Computed values

At the r²SCAN level, the (010) surface plane of InGa4P4As (Cm) (5.9 Å thick) shows a computed energy gap of 0.70 eV. According to r²SCAN, the (111) surface plane of Ti6CSb2 (Fm-3m) (19.1 Å thick) has a mean NN distance of 2.291 Å, a slab thickness between the outermost nuclei of 17.28 Å and a shortest interatomic distance of 2.043 Å. At the r²SCAN level, Zn substituting for Pt in PtPdAgGa (P4mm) (10% Zn) shows a cell parameter a of 2.903 Å, a unit-cell parameter c of 7.268 Å, an average distance from the impurity site to the 13 nearest atoms of 2.861 Å and a per-atom volume change ΔV/V0 of 0.141 %. At the r²SCAN level, Mg3AlB8 (P6/mmm) shows an electronic density of states near the Fermi level (within about 0.4 eV) of 0.174 states/eV per atom. According to r²SCAN+D3(BJ)-ATM, a neutral bismuth monovacancy (VBi) in RbGaBiH (P3m1) (36-atom simulation cell) (remark: doubtful) has a total spin magnetic moment of the cell of 0.500 Bohr magnetons and a largest local spin magnetic moment μ_spin of 0.010 Bohr magnetons. At the PET-OMAD-S+D3(BJ) (machine-learned potential) level, Sc2Te3 (scandium(III) telluride) (Immm) shows a volume per atom of 26.7 Å3/atom. When Sc2Te3 (Fddd) is measured, the volume is 29.41 Å³/atom (298 K, diffraction). According to PBEsol, the (110) surface of Hf2Nb2Zn (I4/mmm) (7.0 Å film) has an electronic density of states near the Fermi level (within about 0.2 eV) of 1.093 states/eV per atom. At the PBEsol level, hafnium substituting for titanium (Hf_Ti) (site 1 of 2) in Ti3V2CrC6 (C2/m) (site fraction 1/6) (remark: doubtful) shows a substitution energy of 0.48 eV. At the HISS level, the (001) surface plane of BaTeS3 (Pnma) (5.5 Å thick) shows a computed energy gap of 3.29 eV. According to r²SCANh, a neutral tungsten monovacancy (VW) (next to 6 S) in WSTe (P-6m2) (24-atom simulation cell) (remark: doubtful: the moment doesn't fit the electron count, so bands are partly filled on this k-mesh) has a computed E_LUMO − E_HOMO of 0.000 eV, a total spin magnetic moment of the cell of 1 Bohr magnetons and a largest local spin magnetic moment μ_spin of 0.077 Bohr magnetons. At the HSE06 level, Sc5O2 (P-1) shows an electronic density of states near the Fermi level (within about 0.4 eV) of 0.666 states/eV per atom. At the HSE06 level, the (110) surface plane of MgLaCuZn (F-43m) (9.7 Å thick) shows a computed energy gap of 0.00 eV. At the HSE06 level, Si substituting for Al (10-fold site) in NiAl5 (I4/mcm) (1 in 40) shows a substitution energy of 0.54 eV. At the r²SCAN+rVV10 level, neutral copper at an interstitial site (Cu_i) in Ag2MnGeS4 (I-4) (32-atom host supercell, chemical potentials taken from the elemental phases) shows a ΔEf of 1.54 eV. At the HLE17 level, a neutral Te-on-Hg antisite (site 2 of 4) in Hg6SeTe5 (P2) (24-atom cell) shows a computed max. energy gap near EF of 0.214 eV and a computed E_LUMO − E_HOMO of 0.000 eV. According to r²SCAN, Ca3Ni7Si2 (R-3m) has an electronic density of states near the Fermi level (within about 0.4 eV) of 0.529 states/eV per atom, a VRH shear modulus G of 51.26 GPa, an E_Hill of 132.9 GPa, an elastic constant C11 of 166.5 GPa, an elastic constant C12 of 66.81 GPa and an elastic constant C13 of 77.15 GPa.